Simulation summary

## ordered In0.75Ga0.25Te0.5Se0.5 [No. 160]
PET-OMat-S+D3(BJ) (machine-learned potential) results
Voigt–Reuss–Hill shear modulus: 13.87 GPa
isotropic Young's modulus in the Voigt–Reuss–Hill (VRH) scheme: 35.51 GPa
second-order elastic constant C11: 60.52 GPa
second-order elastic constant C12: 21.17 GPa
second-order elastic constant C13: 13.78 GPa
second-order elastic constant C33: 34.82 GPa

## magnesium germanium nitride (MgGeN2) [No. 166], -0.5% uniaxial strain along [1-100]
HSE06 hybrid DFT results
theoretical minimum direct energy gap: 4.379 eV
E(ε) − E(0): 0.321 meV/atom
uniaxial tensile stress (negative in compression): -2.213 GPa
experimental value: MgGeN2 (Pna21): band gap 4.28 eV (film, optical transmittance)

## C3Hf3NV [No. 160]
DFT (PBEsol) results
remark: without LO-TO splitting
highest phonon wavenumber at q = 0 (without LO–TO splitting): 688 cm-1

## LaCoGaSi [Cmcm]
DFT (PBEsol) results
volume: 18.2 Å^3/atom

## O3SbSc [No. 160]
MACE-MPA-0 (machine-learned potential) results
volume: 15.4 Å^3/atom

## Co3Cu3C2 [R32]
PET-OMat-S (machine-learned potential) results
volume: 10.2 Å^3/atom

## ordered MgSn0.5Si0.5N2 [No. 82], -4.5% biaxial strain in the (001) plane
r2SCAN meta-GGA results
length of lattice vector a: 4.490 Å
lattice parameter c: 9.297 Å
ρ: 4.455 g/cm³
mean nearest-neighbour (NN) spacing: 1.863 Å
minimum first-shell coordination distance d_min of Mg: 2.041 Å
maximum first-shell Mg–neighbour separation r_max: 2.060 Å

## Y2C3N6 [C2/m]
DFT (PBEsol) results
E_form: -0.88 eV atom⁻¹

## Ga3Ge2O14Sr3Ta [No. 150]
WC results
theoretical electronic band gap: 3.53 eV

## BO2SeY [No. 36], -1.2% uniaxial strain along [010]
DFT (PBEsol) results
theoretical electronic band gap: 2.25 eV
experimental value: unstrained BO2SeY (Cmc21): band gap 3.45 eV (optical)

## NiPdIn2 intermetallic [No. 47], P4/mmm order
SevenNet-0 (machine-learned potential) results
energy relative to the Pmmm ordering: 14.07 meV/atom

## SiAsH6F [R3m]
HSE06+D3 results
volume: 15.2 Å^3/atom

## Li4CoSn2S7 (lithium cobalt tin sulfide) [No. 5]
ωB97X results
theoretical electronic band gap: 7.76 eV

## HfWZr2Si4 (hafnium tungsten zirconium silicide) [No. 25]
HSE06 hybrid DFT results
E_form: -0.37 eV atom⁻¹

## molybdenum tribromide (MoBr3) [No. 221]
WC results
remark: not the ground state; doubtful: the result may owe much to the strain of another method's geometry
mean density of states in a window of roughly ±0.2 eV centred on E_F: 1.160 states/eV per atom
avg. Fermi velocity v_F: 2.903 10⁵ m/s
spin polarization near E_F: 68.64 %
maximum site-projected spin moment: 1.487 μB

## Zr3ZnP (zirconium zinc phosphide) [No. 63]
r2SCAN meta-GGA results
remark: doubtful: it relaxed to a cell whose proportions differ from the given one's by over 8%
volume: 20.2 Å^3/atom